Formula & Symmetry & System & Functional & Remark & Result & experiment \\
\hline
NbWSe$_3$Te & P3m1, no. 156 & neutral vacant selenium site (site 2 of 3), simulation box of 24 atoms & PBE+D3(BJ) & doubtful & electronic density of states near the Fermi level (within about 0.4 eV) 0.346 states/eV per atom & - \\
Ti$_2$VN$_3$ & I4/mmm, no. 139 & - & DFT-r2SCAN & - & electronic density of states near the Fermi level (within about 0.4 eV) 0.534 states/eV per atom & - \\
Pt7Au & Fm-3m & neutral Pt vacancy (next to 12 Pt), 32-atom cell & DFT-PBEsol & - & electronic density of states near the Fermi level (within about 0.4 eV) 1.244 states/eV per atom & - \\
HfZr$_3$N$_4$ & Imm2, no. 44 & - & DFT-PBEsol & - & electronic density of states near the Fermi level (within about 0.4 eV) 0.258 states/eV per atom; Voigt–Reuss–Hill shear modulus 163.1 GPa; Hill Young's modulus E$_H$ 406.8 GPa; isotropic Poisson ratio (VRH) 0.247 & - \\
Zr$_3$TiN$_2$ & Amm2, no. 38 & neutral native nitrogen interstitial, simulation box of 24 atoms & RPBE & - & electronic density of states near the Fermi level (within about 0.4 eV) 0.505 states/eV per atom & - \\
Au$_5$Sb & R32, no. 155 & germanium substitutional on antimony, 1 of 4 replaced & DFT (LDA) & doubtful & electronic density of states near the Fermi level (within about 0.4 eV) 0.291 states/eV per atom & - \\
Ru3Ti2Al & P-3m1 & - & DFT-PBE & - & electronic density of states near the Fermi level (within about 0.4 eV) 0.455 states/eV per atom & - \\
fcc Co & - & - & DFT (LDA) & - & electronic density of states near the Fermi level (within about 0.4 eV) 1.227 states/eV per atom; spin polarization near E$_F$ -52.40 %; largest atomic spin magnetic moment 1.635 μB & Co (cubic close-packed (fcc), nanocrystalline, Fm-3m): ordered moment = 1.8 μB (film, 21.6 nm, for Co, 300 K, SQUID magnetometry) \\